Computed values

Nb2SnC MAX phase
functional: isotropic Eliashberg theory in r²SCAN
isotropic Eliashberg T_c (r2SCAN): 1.1 K
observed: superconducting temperature 7.8 K

SrAu2Sb2 (P21/m, monoclinic)
functional: isotropic Eliashberg theory in r²SCAN
isotropic Eliashberg T_c (r2SCAN): 1.1 K

TiAlGe (Cmcm, orthorhombic)
functional: isotropic Eliashberg theory in r²SCAN
isotropic Eliashberg T_c (r2SCAN): 0.0 K

low-temperature Ni3Sn2
functional: isotropic Eliashberg theory in r²SCAN
isotropic Eliashberg T_c (r2SCAN): 0.0 K

Pt7InGe2 (I4/mmm, tetragonal)
functional: isotropic Eliashberg theory in r²SCAN
isotropic Eliashberg T_c (r2SCAN): 0.0 K

Zr8C4O3 (C2/m, monoclinic)
functional: isotropic Eliashberg theory in r²SCAN
isotropic Eliashberg T_c (r2SCAN): 3.3 K

Sc3Ni3Al (Cmcm, orthorhombic)
functional: isotropic Eliashberg theory in r²SCAN
isotropic Eliashberg T_c (r2SCAN): 0.0 K

ordered Hf0.25Zr0.75N (R-3m, rhombohedral)
functional: isotropic Eliashberg theory in r²SCAN
isotropic Eliashberg T_c (r2SCAN): 12.7 K

ordered Hf0.8Ti0.2C (I4/m, tetragonal)
functional: isotropic Eliashberg theory in r²SCAN
isotropic Eliashberg T_c (r2SCAN): 0.0 K

Sc2TiN3 (I4/mmm, tetragonal)
functional: isotropic Eliashberg theory in r²SCAN
isotropic Eliashberg T_c (r2SCAN): 1.3 K

TiGaGe (Cmcm, orthorhombic)
functional: isotropic Eliashberg theory in r²SCAN
isotropic Eliashberg T_c (r2SCAN): 0.4 K

Hf2CBi (P63/mmc, hexagonal)
functional: isotropic Eliashberg theory in r²SCAN
isotropic Eliashberg T_c (r2SCAN): 1.1 K

hexagonal WC (P-6m2)
functional: isotropic Eliashberg theory in r²SCAN
isotropic Eliashberg T_c (r2SCAN): 0.0 K
observed: WC (fcc, Fm-3m): superconducting temperature 10 K

Zr (Fm-3m, cubic)
functional: isotropic Eliashberg theory in r²SCAN
isotropic Eliashberg T_c (r2SCAN): 12.2 K
observed: Zr (hcp, P63/mmc): superconducting temperature 0.55 K

Hf2GaSb3 (P-4m2, tetragonal)
functional: isotropic Eliashberg theory in r²SCAN
isotropic Eliashberg T_c (r2SCAN): 0.4 K

Pd5Si2 (C2/c, monoclinic)
functional: isotropic Eliashberg theory in r²SCAN
isotropic Eliashberg T_c (r2SCAN): 0.1 K

In3HfO6 (R-3)
functional: isotropic Eliashberg theory in r²SCAN
isotropic Eliashberg T_c (r2SCAN): 5.7 K

LaCuSb2 (P4/nmm, tetragonal)
functional: isotropic Eliashberg theory in r²SCAN
isotropic Eliashberg T_c (r2SCAN): 1.2 K
observed: superconducting temperature 1 K (by resistivity, magnetisation and heat capacity, on a single crystal)

BaTh3As4 (R-3m)
functional: isotropic Eliashberg theory in r²SCAN
isotropic Eliashberg T_c (r2SCAN): 0.0 K

W3NiB3 (Cmcm, orthorhombic)
functional: isotropic Eliashberg theory in r²SCAN
isotropic Eliashberg T_c (r2SCAN): 0.0 K

MgPd (P4/mmm, tetragonal)
functional: isotropic Eliashberg theory in r²SCAN
isotropic Eliashberg T_c (r2SCAN): 0.0 K

Ta2V3Si (P63/mmc)
functional: isotropic Eliashberg theory in r²SCAN
isotropic Eliashberg T_c (r2SCAN): 9.1 K

Pd4AuB (C2/m)
functional: isotropic Eliashberg theory in r²SCAN
isotropic Eliashberg T_c (r2SCAN): 0.0 K

Zr8C3N4 (R-3m)
functional: isotropic Eliashberg theory in r²SCAN
isotropic Eliashberg T_c (r2SCAN): 0.0 K

Mg2RuSi2 (C2/m)
functional: isotropic Eliashberg theory in r²SCAN
isotropic Eliashberg T_c (r2SCAN): 0.2 K

SrCa3Cu (P21/m)
functional: isotropic Eliashberg theory in r²SCAN
isotropic Eliashberg T_c (r2SCAN): 0.0 K

Sc2AsSe (P63/mmc, hexagonal)
functional: isotropic Eliashberg theory in r²SCAN
isotropic Eliashberg T_c (r2SCAN): 0.0 K

Zr4C2O (C2/m, monoclinic)
functional: isotropic Eliashberg theory in r²SCAN
isotropic Eliashberg T_c (r2SCAN): 0.2 K

Hf5O2N5 (C2/m, monoclinic)
functional: isotropic Eliashberg theory in r²SCAN
isotropic Eliashberg T_c (r2SCAN): 0.3 K

ZrNbRh6 (Fm-3m, cubic)
functional: isotropic Eliashberg theory in r²SCAN
isotropic Eliashberg T_c (r2SCAN): 0.0 K

La5AsS4 (I4/mmm, tetragonal)
functional: isotropic Eliashberg theory in r²SCAN
isotropic Eliashberg T_c (r2SCAN): 0.0 K

V8Sn (I4/mmm, tetragonal)
functional: isotropic Eliashberg theory in r²SCAN
isotropic Eliashberg T_c (r2SCAN): 13.1 K